DFT results

compound	space group	observed	functional	a-axis lattice constant [Å]	cell parameter along the c axis [Å]
Re2C	P6_3/mmc	a = 2.842, c = 9.858 Å (powder XRD)	revPBE	2.865	9.920